First-principles data

Formula  Symmetry  Case  Functional  Remark  Result  experimental value
cubic cesium hexafluoroaluminate  Fm-3m  +1% axial strain in the [110] direction  DFT (PBEsol)  without LO-TO splitting  highest optical phonon frequency at Γ 548 cm⁻¹  -
nevskite (bismuth monoselenide)  -  ε_biax = -1% in the (0001) plane  PBE+D3  -  theoretical band gap 0.00 eV  -
PdNiGeSi  Pm  -  DFT (PBEsol)  -  minimum optical phonon frequency ω_min at the Γ point (imaginary modes negative) 112.2 cm⁻¹  -
Zn4InGaO7  P63/mmc  ε_biax = -2.4% in the (0001) plane  DFT (r2SCAN)  -  conduction-band effective mass 0.21 m0  -
Ga2Al2SnO8  C2/m  ε_biax = +2% in the (100) plane  DFT (PBEsol)  doubtful  hole conductivity effective mass (directional harmonic mean) 2.927 m0  -
NaAg4Br5  C2/m  -  GFN1-xTB (tight binding)  -  K0 44 GPa  -
In2PAs  Pmn21  -  PET-OMat-S (machine-learned potential)  -  atomic volume 28.0 Å^3/atom  -
VMoN2  P63/mmc  at the lattice parameters of MnMoN2  AM05  -  near-Fermi-level density of states (DOS, window half-width ≈ 0.2 eV) 0.423 states/eV per atom  -
CaErMn2O5  Pmc21  -  PBE+U  -  atomic volume 13.2 Å^3/atom  -
TiHfSi  P63/mmc  -1.2% biaxial strain in the (0001) plane  DFT (r2SCAN)  doubtful  near-Fermi-level density of states (DOS, window half-width ≈ 0.2 eV) 0.305 states/eV per atom  -
YScInN3  Pm  -  MACE-MPA-0 (machine-learned potential)  -  atomic volume 13.1 Å^3/atom  -
La3NbO7  Cmcm  -2.4% axial strain in the [100] direction  PET-MAD-S 1.6 (machine-learned potential)  -  atomic volume 14.8 Å^3/atom  unstrained La3NbO7 (Cmcm): volume 15.01 Å³/atom (diffraction)
WMoS4  Pm  -  DFT (LDA)  -  formation energy -0.94 eV atom⁻¹  -
A-type praseodymium(III) oxide  P-3m1  -  DFT (PBE)  -  atomic volume 15.3 Å^3/atom  Pr2O3 (P321): volume 15.40 Å³/atom (diffraction)
LiAuI4  P21/c  ε_biax = +1.5% in the (001) plane  PBE+D3(BJ)  -  theoretical band gap 0.48 eV  -
TiVO4  Cmmm  ε_biax = +1.6% in the (100) plane  DFT (PBEsol)  -  maximum first-shell O–neighbour separation r_max 2.034 Å; lattice strain Δd/d0 of the (100) planes -0.594 %  -
marcasite-type copper diselenide  -  -  DFT (PBEsol)  -  lattice parameter a 4.974 Å; b-axis lattice constant 6.112 Å; cell parameter along the c axis 3.724 Å; mass density 6.497 g/cc; mean nearest-neighbour (NN) spacing 2.417 Å; min. Se–1NN distance 2.363 Å  a = 5.023, b = 6.196, c = 3.747 Å (diffraction, on the paper's own axes)
BaPbZrSnO6  Pmm2  -  HSEsol  -  theoretical min. direct gap 4.452 eV  -
BST50  P4/mmm  ordered, space group P4/mmm, 33% unlike pairs  DFT (LDA)  doubtful: it includes the strain energy of another functional's geometry  energy relative to the Fm-3m ordering -6.913 meV per atom  -
rutile vanadium dioxide  -  -  DFT (PBEsol)  -  mass density 4.762 g/cc; mean nearest-neighbour (NN) spacing 1.907 Å; lattice parameter a 4.540 Å; cell parameter along the c axis 2.806 Å; average nearest-neighbor distance at the 6-coordinate V site 1.911 Å  density 4.65 g/cm³ (tetragonal, theoretical density), a = 4.54 Å (rutile, X-ray diffraction)
Cu2GaInO4  P-3m1  -  LDA (VWN)  -  theoretical band gap 0.48 eV  -
GeBi2Sb2Te7  P3m1  ε_biax = +1.5% in the (0001) plane  DFT (LDA)  doubtful: the gap is so narrow that the bands may be crossed or inverted  theoretical band gap 0.07 eV  -
Pd2MnO4  I41/amd  -  PBE+U  -  theoretical Eg sampled on the k-grid (possibly larger than the full-zone gap, set to 0 when less than 0.1 eV) 0.00 eV  -
CoPtNiAl3  Amm2  -  DFT (PBEsol)  -  formation energy -0.73 eV atom⁻¹  -